## HgTe (mercury(II) telluride) (space group No. 154)
PBEsol+D3(BJ) results
volume per atom: 28.0 Å^3/atom
experimental value: HgTe (F-43m): volume 34.01 Å³/atom (diffraction)

## AgHg2InTe4 (space group I-42m)
r²SCAN results
volume per atom: 34.8 Å^3/atom

## bcc molybdenum, (110) biaxial strain, ε = -1.6%
MEAM (force field) results
volume per atom: 15.3 Å^3/atom
experimental value: unstrained Mo (Im-3m): volume 15.57 Å³/atom (diffraction)

## KIBr2 (space group No. 166)
GGA-PBEsol results
volume per atom: 48.1 Å^3/atom